* Rb2AgI3 (Pnma): HSEsol theoretical energy band gap 3.64 eV
* antimony sesquioxide (I-43m): DFT (PBE) theoretical lowest direct bandgap 3.24 eV [measured: Sb2O3 (Pccn): band gap = 3.32 eV (powder, UV-Vis diffuse reflectance)]
* RhI2Cl (C2/c): r2SCAN+rVV10 E_form -0.54 eV/atom
* potassium tetrafluoroiodate(III) (P2/c): PBE0 net magnetic moment μ 0.00 μ_B/atom
* BaCd2Bi2 (I4/mmm): r2SCAN meta-GGA crystallographic density Dx 7.89 g/cm^3, decomposition energy ΔEd (compound minus competing phases) 30 meV per atom, cohesive energy (E_coh) 2.28 eV/atom, N(EF) 0.06 per eV per atom
* Ca2LaCu6 (P6/mmm): r2SCAN meta-GGA compression modulus 63 GPa
* CuAuS4 (P21/m): r2SCAN+rVV10 net magnetic moment μ 0.00 μ_B/atom
* Yb4As2O (I4/mmm): r2SCAN meta-GGA compression modulus 70 GPa
* CsLaIrH5 (P4/nmm): r2SCAN meta-GGA net magnetic moment μ 0.00 μ_B/atom
* Hf3Ni3Sb2As2 (I213): r2SCAN meta-GGA E_form -0.70 eV/atom
* LuOBr (Pmmn): r2SCAN+rVV10 E_form -3.14 eV/atom
* NH4SiBr3 (R3m): HSE06 hybrid DFT theoretical lowest direct bandgap 1.54 eV
* silicon(IV) oxide (I-4): DFT (PBE) volume 22.9 Å^3/atom [measured: SiO2 (P3221): volume = 12.55 Å³/atom (diffraction)]
* BaPt2Sb2 (P4/nmm): r2SCAN meta-GGA crystallographic density Dx 10.52 g/cm^3, decomposition energy ΔEd (compound minus competing phases) -26 meV per atom, cohesive energy (E_coh) 4.59 eV/atom, N(EF) 0.55 per eV per atom
* CdI2-type germanium(II) iodide: r2SCAN meta-GGA volume 37.7 Å^3/atom [measured: GeI2 (P-6m2): volume = 32.94 Å³/atom (diffraction)]
* disodium acetylide (I41/amd): r2SCAN meta-GGA E_form 0.26 eV/atom [measured: Na2C2 (I41/acd): formation enthalpy = 17.16 kJ/mol (298 K)]
* Cs2Fe2OCl6 (P-1): r2SCAN+U+rVV10 crystallographic density Dx 2.97 g/cm^3
* Tl2Cu3Pd2PtO8 (C2/c): r2SCAN+rVV10 largest local moment 0.53 Bohr magnetons, spontaneous magnetization 0.00 T, min(E_non-FM) − EFM -35 meV per magnetic atom
* SmTmO2Cl2 (Pmma): DFT (PBE) E_form -3.07 eV/atom
* TlBiF6 (Amm2): r2SCAN meta-GGA net magnetic moment μ 0.00 μ_B/atom
* NaMoOF2 (Imma): r2SCAN meta-GGA E_form -2.23 eV/atom
* Mg9Bi8 (R3m): r2SCAN+rVV10 E_form -0.22 eV/atom
* NaCu3O4 (P4/mmm): r2SCAN meta-GGA net magnetic moment μ 0.00 μ_B/atom
* Mg2VB6 (R-3m): DFT (PBE) net magnetic moment μ 0.00 μ_B/atom
* Mg5FeGe3 (C2/m): r2SCAN meta-GGA crystallographic density Dx 3.55 g/cm^3, decomposition energy ΔEd (compound minus competing phases) 127 meV per atom, cohesive energy (E_coh) 2.94 eV/atom, N(EF) 0.08 per eV per atom
* divanadium pentoxide (Fdd2): r2SCAN+U volume 19.3 Å^3/atom [measured: V2O5 (Pmmn): volume = 12.91 Å³/atom (diffraction)]
* MgMnTe2 (Pnnm): r2SCAN+rVV10 theoretical lowest direct bandgap 1.24 eV
* Cs2ThAs2 (Ibam): HSE06 hybrid DFT theoretical lowest direct bandgap 1.69 eV
* NdTcB2O8 (P-1), no spin: r2SCAN+rVV10 crystallographic density Dx 3.93 g/cm^3
* HfFeB3 (Cmcm): r2SCAN meta-GGA volume 9.3 Å^3/atom
* YZn3N3 (P63/mmc): HSE06 hybrid DFT volume 12.3 Å^3/atom
* K2NbWO6 (Fm-3m): DFT (PBE) net magnetic moment μ 0.00 μ_B/atom